Calculated properties

ScInO3 (R32) | DFT (LDA) (remark: doubtful: it includes the strain energy of another functional's geometry) | formation energy from the elements: -2.86 eV/atom
Au3Cd2 (P-3m1) | DFT-PBEsol | formation energy from the elements: -0.09 eV/atom
AlCo4CuSe8 (F-43m) | PET-OMat-S (machine-learned potential) | formation energy from the elements: -0.38 eV/atom
VTi3Si8 (Pmm2) | DFT-PBEsol | formation energy from the elements: -0.60 eV/atom
ordered In0.5Al0.5Sb (P-4m2) | PET-OMAD-S+D3(BJ) (machine-learned potential) | formation energy from the elements: 0.00 eV/atom
HfPtSi2 (Pmn2_1) | PET-OMAD-S (machine-learned potential) | formation energy from the elements: -0.71 eV/atom
Ag3Co3Sb2 (P4mm) | DFT-PBEsol | formation energy from the elements: 0.16 eV/atom
NaLiTa2O6 (R32) | DFT-PBE (remark: doubtful: it includes the strain energy of another functional's geometry) | formation energy from the elements: -2.66 eV/atom
TiV2 (Fd-3m) | DFT-r2SCAN | formation energy from the elements: 0.11 eV/atom
As3Hg2I (C2/c) | PET-MAD-S 1.6 (machine-learned potential) | formation energy from the elements: -0.16 eV/atom
YGa3 (P63/mmc) | DFT-PBEsol | formation energy from the elements: -0.60 eV/atom
BN2Sb (P-6m2) | rev-vdW-DF2 | formation energy from the elements: 1.36 eV/atom
SrZrIn3Sn3 (P4mm) | DFT-PBEsol (remark: doubtful: it includes the strain energy of another functional's geometry) | formation energy from the elements: -0.30 eV/atom
GePt3Se4, nanosheet | SevenNet-0 (machine-learned potential) | formation energy from the elements: 0.06 eV/atom
AgInS4Zn2 (I-42m) | SevenNet-0 (machine-learned potential) | formation energy from the elements: -0.61 eV/atom
PbSrHf2O6 (Amm2) | SevenNet-l3i5 (machine-learned potential) | formation energy from the elements: -2.97 eV/atom
NaLi3Cr2O6 (P2/c) | PBE+U | formation energy from the elements: -2.17 eV/atom
MgCdZn2Se4 (Pm) | PET-OMAD-S+D3(BJ) (machine-learned potential) | formation energy from the elements: -0.69 eV/atom
Mg3P2 (P-3m1) | DFT-PBEsol | formation energy from the elements: -0.65 eV/atom [measured: Mg3P2 (Ia-3): formation enthalpy = -464 kJ/mol (298 K)]
AlBGaN3 (Amm2) | rVV10 | formation energy from the elements: -0.60 eV/atom
ZnLaScO4 (I4mm) | DFT (LDA) | formation energy from the elements: -2.82 eV/atom
PtAs2 (P-3m1) | r2SCAN+rVV10 (remark: doubtful: it includes the strain energy of another functional's geometry) | formation energy from the elements: -0.21 eV/atom [measured: PtAs2 (Pa-3): formation enthalpy = -175.7 kJ/mol, or -0.6071 eV/atom (powder, 298 K, torsion effusion decomposition pressures)]
CCo2S (Pmn2_1) | revPBE (remark: doubtful: it includes the strain energy of another functional's geometry) | formation energy from the elements: 0.18 eV/atom
BiCa2NbO6 (P4/mmm) | DFT-PBE | formation energy from the elements: -2.13 eV/atom